Calculated properties

compound & symmetry & method & result & experiment \\
\hline
ordered Hg0.5Cd0.5S & I-42d & r2SCAN+rVV10 shifted to the HSE06 gap & long-wavelength limit of the optical refractive index n_∞ 2.58; electronic contribution to the dielectric constant 6.64; 589 nm refractive index 2.69; static electronic birefringence 0.002; optical anisotropy Δn (589 nm) 0.005; direct absorption edge (α = 1 μm⁻¹) 1.27 eV & - \\
O8Si2V3 & Pc & r2SCAN+U shifted to the HSE06 gap & long-wavelength limit of the optical refractive index n_∞ 2.23; electronic contribution to the dielectric constant 4.97; 589 nm refractive index 2.44; static electronic birefringence 0.434; optical anisotropy Δn (589 nm) 1.294; direct absorption edge (α = 1 μm⁻¹) 1.70 eV & - \\
GeO2 & I41/amd & r2SCAN shifted to the HSE06 gap & long-wavelength limit of the optical refractive index n_∞ 1.85; electronic contribution to the dielectric constant 3.42; 589 nm refractive index 1.87; static electronic birefringence 0.041; optical anisotropy Δn (589 nm) 0.041; Abbe's number 54 & GeO2 (P42/mnm): electronic permittivity = 4.1 (in the basal plane); GeO2 (amorphous): refractive index = 1.62; GeO2 (hexagonal, P3121): size of the birefringence = 0.04 \\
beta-K2SO4-type thallous selenate & - & r2SCAN shifted to the HSE06 gap & long-wavelength limit of the optical refractive index n_∞ 1.97; electronic contribution to the dielectric constant 3.89; 589 nm refractive index 2.03; static electronic birefringence 0.025; optical anisotropy Δn (589 nm) 0.028; Abbe's number 25 & refractive index = 1.964 (at 589 nm, greatest principal value) \\
Ba2O18Te3V4 & C2/c & r2SCAN shifted to the HSE06 gap & long-wavelength limit of the optical refractive index n_∞ 2.05; electronic contribution to the dielectric constant 4.22; 589 nm refractive index 2.12; static electronic birefringence 0.102; optical anisotropy Δn (589 nm) 0.118; Abbe's number 22 & - \\
FInO4Se & C2/m & r2SCAN shifted to the HSE06 gap & long-wavelength limit of the optical refractive index n_∞ 1.67; electronic contribution to the dielectric constant 2.79; 589 nm refractive index 1.69; static electronic birefringence 0.035; optical anisotropy Δn (589 nm) 0.037; Abbe's number 45 & - \\
Br5CoCuK & C2/c & r2SCAN+U+rVV10 shifted to the HSE06 gap & long-wavelength limit of the optical refractive index n_∞ 2.07; electronic contribution to the dielectric constant 4.29; 589 nm refractive index 1.62; static electronic birefringence 0.462; optical anisotropy Δn (589 nm) 0.528; direct absorption edge (α = 1 μm⁻¹) 1.95 eV & - \\
Gd2O5Zr & Cmcm & r2SCAN shifted to the HSE06 gap & long-wavelength limit of the optical refractive index n_∞ 1.91; electronic contribution to the dielectric constant 3.64; 589 nm refractive index 1.94; static electronic birefringence 0.041; optical anisotropy Δn (589 nm) 0.044; Abbe's number 41 & - \\
C12H12CdI2N6 & P-1 & r2SCAN+rVV10 shifted to the HSE06 gap & long-wavelength limit of the optical refractive index n_∞ 1.98; electronic contribution to the dielectric constant 3.91; 589 nm refractive index 2.12; static electronic birefringence 0.549; optical anisotropy Δn (589 nm) 0.766; direct absorption edge (α = 1 μm⁻¹) 2.86 eV & - \\
ErI6KSn & P312 & r2SCAN+rVV10 shifted to the HSE06 gap & long-wavelength limit of the optical refractive index n_∞ 2.13; electronic contribution to the dielectric constant 4.54; 589 nm refractive index 2.26; static electronic birefringence 0.070; optical anisotropy Δn (589 nm) 0.103; Abbe's number 11 & - \\
strontium tin oxide & R-3 & r2SCAN shifted to the HSE06 gap & long-wavelength limit of the optical refractive index n_∞ 1.84; electronic contribution to the dielectric constant 3.40; 589 nm refractive index 1.87; static electronic birefringence 0.031; optical anisotropy Δn (589 nm) 0.034; Abbe's number 40 & - \\
K2BaGeSe4 & I-42m & r2SCAN+rVV10 shifted to the HSE06 gap & long-wavelength limit of the optical refractive index n_∞ 2.24; electronic contribution to the dielectric constant 5.03; 589 nm refractive index 2.38; static electronic birefringence 0.057; optical anisotropy Δn (589 nm) 0.068; direct absorption edge (α = 1 μm⁻¹) 3.16 eV & - \\